{"formula": "Mg₄RhCu", "sg": "P6₂22", "case": "spin-orbit: if heavy", "xc": "DFT (r2SCAN)", "r2SCAN electron-phonon resistivity at room temperature in the lowest-resistivity direction, including any SOC correction [uOhm cm]": 13.35, "resistivity anisotropy ρ_max/ρ_min (r2SCAN, with any spin-orbit correction)": 2.11, "r2SCAN Ziman electron-phonon resistivity at 77 K, SOC-corrected where applicable [uOhm cm]": 3.14, "relative increase in electron-phonon resistivity with temperature at room temperature in r²SCAN (spin-orbit correction included, if any) [% per K]": 0.366, "Drude relaxation time at room temperature (r2SCAN, with any spin-orbit correction) [fs]": 13.5, "plasma energy ħω_p calculated with r2SCAN, including any SOC shift [eV]": 4.19}
{"formula": "CaHf₃S₆(110) surface", "sg": "I4₁/amd", "xc": "r2SCAN+rVV10", "work function Φ [eV]": 3.51}
{"formula": "RuAsP₃", "sg": "Pc", "xc": "r2SCAN+rVV10", "theoretical density [g/cm3]": 5.52, "formation energy with respect to competing phases [meV atom⁻¹]": 61, "energy of cohesion [eV per atom]": 4.51}
{"formula": "columbite-type MgV2O6", "sg": "Pbcn", "xc": "hybrid DFT (HSE06)", "ΔEf [eV per atom]": -2.48, "experiment": "MgV2O6 (C2/m): formation enthalpy = -2208.3 kJ/mol, or -2.5431 eV/atom (298 K)"}
{"formula": "Cu₄Pt₃O₈", "sg": "R3̄m", "case": "temperature: 600, bands: hse06, carriers: holes, doping: 19", "xc": "strained cells' stresses (r2SCAN+U)", "longitudinal modulus M passed to AMSET [GPa]": 188}
{"formula": "BiO₂", "sg": "C2/c", "xc": "r2SCAN+rVV10", "theoretical density [g/cm3]": 9.50, "formation energy with respect to competing phases [meV atom⁻¹]": -11, "energy of cohesion [eV per atom]": 3.89}
{"formula": "MgVS₂", "sg": "P4/mmm", "xc": "r2SCAN+rVV10", "net spin moment [μ_B/atom]": 0.00}
{"formula": "antifluorite Mg₂Ge", "sg": "Fm3̄m", "case": "temperature: 600, bands: hse06, carriers: electrons, doping: 19", "xc": "r2SCAN's bands fitted to HSE06's (with spin-orbit coupling)", "bandgap of the input band structure (HSE06 with SOC) [eV]": 0.44}
{"formula": "Hg₂WO₄", "sg": "C2/c", "xc": "r2SCAN+U", "theoretical density [g/cm3]": 9.40, "formation energy with respect to competing phases [meV atom⁻¹]": -28}
{"formula": "V2Ru4CuGe", "sg": "P4/mmm", "xc": "DFT (r2SCAN)", "net spin moment [μ_B/atom]": 0.00}
{"formula": "MgTe", "sg": "P6422", "xc": "r2SCAN+rVV10", "volume [A^3/atom]": 29.7, "experiment": "MgTe (P63mc): volume = 33.00 Å³/atom (diffraction)"}
{"formula": "KAgZn₂As₂Se₆", "sg": "I222", "xc": "hybrid DFT (HSE06)", "theoretical smallest direct gap [eV]": 2.10}